formula; space group; case; method; remark; highest phonon wavenumber at q = 0 (without LO–TO splitting) [1/cm]; measured
La3SbBiAs; C2/c; at 0.5 GPa; DFT (PBEsol); without LO-TO splitting; 150; -
SnSeS4; P2/m; -; optB88-vdW; without LO-TO splitting; 326; -
tetragonal MgAg2SiSe4; I-42m, tetragonal; +3% [001] uniaxial strain, lateral dimensions fixed; HSE06 hybrid DFT; without LO-TO splitting; 416; -
hexagonal close-packed ruthenium; -; [1-100] axis strained uniaxially by +1%; DFT (PBEsol); without LO-TO splitting; 265; -
cubic tin dioxide; Pa-3, cubic; [111] axis strained uniaxially by -0.5%; DFT (PBEsol); without LO-TO splitting; 633; unstrained SnO2 (rutile (cassiterite), P42/mnm): highest zone-centre phonon 773 cm⁻¹ (Raman)
beta-indium monoselenide; -; [1-100] axis strained uniaxially by +2%; rVV10; without LO-TO splitting; 209; unstrained InSe (P63/mmc): highest zone-centre phonon 227 cm⁻¹ (micro-Raman at room temperature)
orthorhombic ordered Al0.6Ga0.4As; Imm2, orthorhombic; -; DFT (PBEsol); without LO-TO splitting; 360; -
orthorhombic Ta5Pt intermetallic; Cmmm, orthorhombic; -; HSE12s; without LO-TO splitting; 188; -
trigonal ordered In0.5Ga0.5N; P3m1, trigonal; [0001] axis strained uniaxially by -2%; GFN1-xTB (tight binding); without LO-TO splitting; 478; -
orthorhombic RuGa2 intermetallic; Fddd, orthorhombic; -; DFT (PBEsol); without LO-TO splitting; 298; -
triclinic calcium zinc mercury arsenide Ca4Zn3HgAs4; P1, triclinic; -; r2SCAN meta-GGA; without LO-TO splitting; 223; -
tetragonal rubidium indium hydride Rb2InH5; I4mm, tetragonal; -; DFT (PBEsol); without LO-TO splitting; 1570; -
orthorhombic potassium niobium selenide KNbSe3; Amm2, orthorhombic; -; DFT (PBEsol); without LO-TO splitting; 287; -
cubic HfTa intermetallic; Fd-3m, cubic; at the lattice parameters of HfW; DFT (PBEsol); without LO-TO splitting; 164; -
4H-silver; -; biaxial ε∥ = -2%, (0001) plane; DFT (PBEsol); without LO-TO splitting; 178; -
hexagonal NiSn intermetallic; P6_3/mmc, hexagonal; -; r2SCAN meta-GGA; without LO-TO splitting; 257; -
tetragonal Hf2NbBi intermetallic; P4/mmm, tetragonal; -; AM05; without LO-TO splitting; 197; -
W3Ge; Pm-3n; on the lattice of Cr3Ge; r2SCAN meta-GGA; without LO-TO splitting; 415; -
tetragonal Ag5Al intermetallic; P4/mmm, tetragonal; +1.5% [100] uniaxial strain, lateral dimensions fixed; PET-OMAD-S (machine-learned potential); without LO-TO splitting; 219; -
orthorhombic LaGeNO2; Imma, orthorhombic; -; DFT (PBEsol); without LO-TO splitting; 769; -
FeRh; Pmma; -; DFT (PBEsol); "not the ground state; without LO-TO splitting"; 247; -
base-centered orthorhombic (BCO) NiTi; -; -1.5% equibiaxial strain in (001), other strain components zero; DFT (PBEsol); without LO-TO splitting; 271; -
tetragonal CaZn3In intermetallic; I4mm, tetragonal; -; DFT (PBEsol); without LO-TO splitting; 189; -
cubic LaYPtPd intermetallic; F-43m, cubic; -; DFT (PBEsol); without LO-TO splitting; 142; -
monoclinic Li3TaO4 (lithium orthotantalate); C2/m, monoclinic; biaxial ε∥ = -2%, (001) plane; DFT (PBEsol); without LO-TO splitting; 743; -
A15 Mo3Sn; Pm-3n, cubic; -; HSE06 hybrid DFT; without LO-TO splitting; 250; -
L10 VPt; -; biaxial ε∥ = -1%, (001) plane; HSE06 hybrid DFT; without LO-TO splitting; 242; -
triclinic Cu4Zn2Sn2Se7S; P1, triclinic; at 4.5 GPa; DFT (PBEsol); without LO-TO splitting; 338; -
MgYAu2Hg2; P-3m1; -; r2SCAN meta-GGA; without LO-TO splitting; 223; -
cubic cesium rubidium tungsten fluoride Cs2RbWF6; Fm-3m, cubic; -; PET-MAD-S 1.6 (machine-learned potential); without LO-TO splitting; 522; -
monoclinic LuSbO4; P2/c, monoclinic; -; DFT (PBEsol); without LO-TO splitting; 724; -
trigonal CdAs2O6 (cadmium metaarsenate); P-31m, trigonal; -; PET-OMAD-S (machine-learned potential); without LO-TO splitting; 715; -